Computed values

## tetragonal BaZrO$_{2}$Se (space group P4/mmm, #123)
SCAN results
heat of formation: -2.80 eV per atom

## trigonal ordered InTe$_{0.25}$Se$_{0.25}$S$_{0.5}$ (space group P3m1, #156)
LDA results
remark: doubtful: it includes the strain energy of another functional's geometry
heat of formation: -0.45 eV per atom

## tetragonal NbAs$_{2}$ (space group I4/mmm, #139)
PBE results
heat of formation: -0.38 eV per atom

## Ba2SbTaO6 (space group P4/mmm)
LDA results
remark: doubtful: it includes the strain energy of another functional's geometry
heat of formation: -2.77 eV per atom

## L21 Co$_{2}$FeAl
SevenNet-l3i5 (machine-learned potential) results
heat of formation: -0.41 eV per atom
experiment: Co2FeAl (alloy, Pm-3m): formation enthalpy -90 kJ/mol (298 K, high-temperature direct synthesis calorimetry)

## AlBP2 (space group P3m1)
r²SCAN+D3(BJ) results
remark: doubtful: it includes the strain energy of another functional's geometry
heat of formation: -0.29 eV per atom

## MoSnTe4 (space group P3m1)
LAK results
remark: doubtful: it includes the strain energy of another functional's geometry
heat of formation: 0.15 eV per atom

## orthorhombic Na$_{5}$LiS$_{6}$ (space group Amm2, #38)
SevenNet-0+D3(BJ) (machine-learned potential) results
heat of formation: -0.98 eV per atom